Simulation summary

crystal; symmetry; theory; remark; result; lab value
KScTe2; R-3m; SevenNet-0+D3(BJ) (machine-learned potential); -; "Voigt–Reuss–Hill shear modulus 13.92 GPa; polycrystalline Young's modulus (Hill) 36.72 GPa; single-crystal elastic constant C11 53.12 GPa; single-crystal elastic constant C12 21.31 GPa; single-crystal elastic constant C13 26.48 GPa; single-crystal elastic constant C33 49.36 GPa"; -
Ra2LaAsO6; Fm-3m; PBEsol; -; "Voigt–Reuss–Hill shear modulus 66.77 GPa; polycrystalline Young's modulus (Hill) 172.1 GPa; ν (Hill average) 0.289; polycrystalline longitudinal sound velocity 5.179 km/s; transverse sound velocity v_t of the polycrystalline aggregate 2.821 km/s"; -
LaCo2PbSi; I4mm; PET-OMat-S (machine-learned potential); -; "Voigt–Reuss–Hill shear modulus 36.91 GPa; polycrystalline Young's modulus (Hill) 95.81 GPa; single-crystal elastic constant C11 141.9 GPa; single-crystal elastic constant C12 68.95 GPa; single-crystal elastic constant C13 68.79 GPa; single-crystal elastic constant C33 72.92 GPa"; -
Hg4Zn4Se5S3; P1; MACE-MPA-0 (machine-learned potential); -; "Voigt–Reuss–Hill shear modulus 18.60 GPa; polycrystalline Young's modulus (Hill) 49.72 GPa; max. Γ phonon freq. (computed cell) 270.8 1/cm; ΔH_mix relative to HgZnS2 (Pna21) and HgZnSe2 (Pna21) 2.889 meV atom⁻¹; ν (Hill average) 0.336; polycrystalline longitudinal sound velocity 3.461 km/s"; -
CdSc2ZrO; P4/mmm; MACE-MPA-0 (machine-learned potential); -; "Voigt–Reuss–Hill shear modulus 68.23 GPa; polycrystalline Young's modulus (Hill) 167.4 GPa; single-crystal elastic constant C11 168.3 GPa; single-crystal elastic constant C12 75.99 GPa; single-crystal elastic constant C13 61.88 GPa; single-crystal elastic constant C33 181.3 GPa"; -
SnGeN2; P63/mmc; PET-OMat-S (machine-learned potential); -; "Voigt–Reuss–Hill shear modulus 105.0 GPa; polycrystalline Young's modulus (Hill) 246.9 GPa; single-crystal elastic constant C11 223.8 GPa; single-crystal elastic constant C12 64.26 GPa; single-crystal elastic constant C13 41.68 GPa; single-crystal elastic constant C33 433.7 GPa"; -
Ca2Pd4SiGeAs2; Amm2; PET-MAD-S 1.6 (machine-learned potential); -; "Voigt–Reuss–Hill shear modulus 31.82 GPa; polycrystalline Young's modulus (Hill) 85.63 GPa; max. Γ phonon freq. (computed cell) 338.9 1/cm; ΔH_mix relative to CaPd2SiAs (I4mm) and CaPd2GeAs (I4mm) -1.088 meV atom⁻¹; ν (Hill average) 0.346; polycrystalline longitudinal sound velocity 4.448 km/s"; -
NaLi2BiBr6; R-3; PET-OMat-S (machine-learned potential); -; "Voigt–Reuss–Hill shear modulus 9.04 GPa; polycrystalline Young's modulus (Hill) 22.04 GPa; single-crystal elastic constant C11 31.23 GPa; single-crystal elastic constant C12 9.63 GPa; single-crystal elastic constant C13 5.82 GPa; single-crystal elastic constant C33 18.17 GPa"; -
FeRh2In; P4/mmm; MACE-MPA-0 (machine-learned potential); -; "Voigt–Reuss–Hill shear modulus 64.10 GPa; polycrystalline Young's modulus (Hill) 171.2 GPa; single-crystal elastic constant C11 248.2 GPa; single-crystal elastic constant C12 117.0 GPa; single-crystal elastic constant C13 154.5 GPa; single-crystal elastic constant C33 207.9 GPa"; -
InGaNAs; Pm; SevenNet-l3i5 (machine-learned potential); -; "Voigt–Reuss–Hill shear modulus 21.29 GPa; polycrystalline Young's modulus (Hill) 58.02 GPa; ν (Hill average) 0.362; empirically predicted hardness H_V 3.215 GPa; polycrystalline longitudinal sound velocity 4.109 km/s; transverse sound velocity v_t of the polycrystalline aggregate 1.909 km/s"; -
SrPb3Se4; Cmmm; PET-OMat-S (machine-learned potential); -; "Voigt–Reuss–Hill shear modulus 24.30 GPa; polycrystalline Young's modulus (Hill) 61.79 GPa; ν (Hill average) 0.272; polycrystalline longitudinal sound velocity 3.328 km/s; transverse sound velocity v_t of the polycrystalline aggregate 1.864 km/s; Debye temperature from elastic wave velocities 197.8 K"; -
Zn5S4Te; P3m1; PBEsol; -; "Voigt–Reuss–Hill shear modulus 30.89 GPa; polycrystalline Young's modulus (Hill) 80.78 GPa; single-crystal elastic constant C11 113.8 GPa; single-crystal elastic constant C12 50.95 GPa; single-crystal elastic constant C13 40.85 GPa; single-crystal elastic constant C33 137.0 GPa"; -
In4AlAs5; Imm2; PBEsol; -; "Voigt–Reuss–Hill shear modulus 28.68 GPa; polycrystalline Young's modulus (Hill) 73.93 GPa; ν (Hill average) 0.289; empirically predicted hardness H_V 4.331 GPa; polycrystalline longitudinal sound velocity 4.272 km/s; transverse sound velocity v_t of the polycrystalline aggregate 2.328 km/s"; -
CdHg3STe3; Amm2; Stillinger-Weber (force field); -; "Voigt–Reuss–Hill shear modulus 17.73 GPa; polycrystalline Young's modulus (Hill) 47.21 GPa; ν (Hill average) 0.331; polycrystalline longitudinal sound velocity 3.066 km/s; transverse sound velocity v_t of the polycrystalline aggregate 1.540 km/s; Debye temperature from elastic wave velocities 163.1 K"; -
CsTe; Pbam; PET-OMAD-S (machine-learned potential); -; "Voigt–Reuss–Hill shear modulus 8.98 GPa; polycrystalline Young's modulus (Hill) 21.93 GPa; ν (Hill average) 0.221; polycrystalline longitudinal sound velocity 2.219 km/s; transverse sound velocity v_t of the polycrystalline aggregate 1.328 km/s; Debye temperature from elastic wave velocities 125.4 K"; -
In4S4TeSe; Imm2; PBEsol; -; "Voigt–Reuss–Hill shear modulus 10.68 GPa; polycrystalline Young's modulus (Hill) 26.50 GPa; max. Γ phonon freq. (computed cell) 336.9 1/cm; ΔH_mix relative to In2S2Te (I41md) and In2S2Se (I41md) 1.000 meV atom⁻¹; ν (Hill average) 0.240; polycrystalline longitudinal sound velocity 2.702 km/s"; -
ScNi2Si2; Fmmm; PET-OMAD-S (machine-learned potential); -; "Voigt–Reuss–Hill shear modulus 56.20 GPa; polycrystalline Young's modulus (Hill) 149.6 GPa; ν (Hill average) 0.331; polycrystalline longitudinal sound velocity 6.444 km/s; transverse sound velocity v_t of the polycrystalline aggregate 3.240 km/s; Debye temperature from elastic wave velocities 453.7 K"; -
VIrGa; P-62m; MACE-MPA-0 (machine-learned potential); -; "Voigt–Reuss–Hill shear modulus 65.71 GPa; polycrystalline Young's modulus (Hill) 176.8 GPa; single-crystal elastic constant C11 317.1 GPa; single-crystal elastic constant C12 185.2 GPa; single-crystal elastic constant C13 109.4 GPa; single-crystal elastic constant C33 287.2 GPa"; -
SrPb2SnTe4; P2/m; SevenNet-l3i5 (machine-learned potential); -; "Voigt–Reuss–Hill shear modulus 18.56 GPa; polycrystalline Young's modulus (Hill) 47.07 GPa; ν (Hill average) 0.268; polycrystalline longitudinal sound velocity 2.986 km/s; transverse sound velocity v_t of the polycrystalline aggregate 1.681 km/s; Debye temperature from elastic wave velocities 169.0 K"; -
Cd2HgS2Te; Imm2; PET-OMat-S (machine-learned potential); -; "Voigt–Reuss–Hill shear modulus 14.74 GPa; polycrystalline Young's modulus (Hill) 39.84 GPa; ν (Hill average) 0.352; polycrystalline longitudinal sound velocity 3.335 km/s; transverse sound velocity v_t of the polycrystalline aggregate 1.595 km/s; Debye temperature from elastic wave velocities 172.9 K"; -
B1 lithium fluoride; -; PET-OMAD-S (machine-learned potential); -; "Voigt–Reuss–Hill shear modulus 56.11 GPa; polycrystalline Young's modulus (Hill) 138.0 GPa; ν (Hill average) 0.230; polycrystalline longitudinal sound velocity 7.713 km/s; transverse sound velocity v_t of the polycrystalline aggregate 4.570 km/s; Debye temperature from elastic wave velocities 753.0 K"; shear modulus 49 GPa, Young's modulus 91 GPa, Poisson's ratio 0.225, longitudinal speed of sound 7.32 km/s, transverse speed of sound 4.29 km/s (298 K), Debye temperature 736 K (calorimetric)
YSc3In2N6; P2/m; SevenNet-0+D3(BJ) (machine-learned potential); -; "Voigt–Reuss–Hill shear modulus 95.28 GPa; polycrystalline Young's modulus (Hill) 244.5 GPa; ν (Hill average) 0.283; polycrystalline longitudinal sound velocity 7.200 km/s; transverse sound velocity v_t of the polycrystalline aggregate 3.959 km/s; Debye temperature from elastic wave velocities 570.2 K"; -
Fe2Bi2O7; C2/m; PBEsol; -; "Voigt–Reuss–Hill shear modulus 23.27 GPa; polycrystalline Young's modulus (Hill) 59.23 GPa; largest atomic spin magnetic moment 2.228 μ_B; ν (Hill average) 0.273; polycrystalline longitudinal sound velocity 3.451 km/s; transverse sound velocity v_t of the polycrystalline aggregate 1.929 km/s"; -
CoCuAl2; Imm2; PET-OMat-S (machine-learned potential); -; "Voigt–Reuss–Hill shear modulus 43.69 GPa; polycrystalline Young's modulus (Hill) 118.7 GPa; ν (Hill average) 0.358; polycrystalline longitudinal sound velocity 5.817 km/s; transverse sound velocity v_t of the polycrystalline aggregate 2.734 km/s; Debye temperature from elastic wave velocities 394.4 K"; -
Si6Sn2CGe3; Fmm2; MACE-MPA-0 (machine-learned potential); -; "Voigt–Reuss–Hill shear modulus 19.76 GPa; polycrystalline Young's modulus (Hill) 52.32 GPa; max. Γ phonon freq. (computed cell) 518.9 1/cm; ΔH_mix relative to Si2CGe (Fmm2) and Si2SnGe (Fmm2) 29.72 meV atom⁻¹; ν (Hill average) 0.324; polycrystalline longitudinal sound velocity 4.339 km/s"; -
HfCo3B; Pm-3m; MACE-MPA-0 (machine-learned potential); -; "Voigt–Reuss–Hill shear modulus 101.5 GPa; polycrystalline Young's modulus (Hill) 262.3 GPa; single-crystal elastic constant C11 406.0 GPa; single-crystal elastic constant C12 111.8 GPa; single-crystal elastic constant C44 78.93 GPa; ν (Hill average) 0.292"; -
Ba2CaSr3F6; C2/m; PET-MAD-S 1.6 (machine-learned potential); -; "Voigt–Reuss–Hill shear modulus 19.89 GPa; polycrystalline Young's modulus (Hill) 51.10 GPa; max. Γ phonon freq. (computed cell) 328.2 1/cm; ΔH_mix relative to BaSrF2 (R-3m) and CaSrF2 (R-3m) 2.821 meV atom⁻¹; ν (Hill average) 0.284; polycrystalline longitudinal sound velocity 4.229 km/s"; -
Mg2TiCd; P4/mmm; MACE-MPA-0 (machine-learned potential); not the ground state; "Voigt–Reuss–Hill shear modulus 33.19 GPa; polycrystalline Young's modulus (Hill) 84.17 GPa; single-crystal elastic constant C11 78.78 GPa; single-crystal elastic constant C12 54.29 GPa; single-crystal elastic constant C13 47.17 GPa; single-crystal elastic constant C33 89.37 GPa"; -
calcium zirconate (CaZrO3); R3c; rigid-ion Morse (force field); -; "Voigt–Reuss–Hill shear modulus 87.67 GPa; polycrystalline Young's modulus (Hill) 227.1 GPa; single-crystal elastic constant C11 314.6 GPa; single-crystal elastic constant C12 138.1 GPa; single-crystal elastic constant C13 137.2 GPa; single-crystal elastic constant C33 227.4 GPa"; CaZrO3 (Pnma): Young's modulus 180 GPa (ceramic)
Mg2Cd2ZnSe5; Imm2; PET-MAD-S 1.6 (machine-learned potential); -; "Voigt–Reuss–Hill shear modulus 19.37 GPa; polycrystalline Young's modulus (Hill) 51.49 GPa; ν (Hill average) 0.329; polycrystalline longitudinal sound velocity 4.068 km/s; transverse sound velocity v_t of the polycrystalline aggregate 2.052 km/s; Debye temperature from elastic wave velocities 229.8 K"; -
PbB2SiO6; R-3; MACE-MPA-0 (machine-learned potential); -; "Voigt–Reuss–Hill shear modulus 65.72 GPa; polycrystalline Young's modulus (Hill) 171.0 GPa; single-crystal elastic constant C11 331.8 GPa; single-crystal elastic constant C12 83.57 GPa; single-crystal elastic constant C13 99.61 GPa; single-crystal elastic constant C33 147.7 GPa"; -
ZnPtH6; R-3; SevenNet-l3i5 (machine-learned potential); -; "Voigt–Reuss–Hill shear modulus 15.70 GPa; polycrystalline Young's modulus (Hill) 40.53 GPa; single-crystal elastic constant C11 49.46 GPa; single-crystal elastic constant C12 13.93 GPa; single-crystal elastic constant C13 27.97 GPa; single-crystal elastic constant C33 60.79 GPa"; -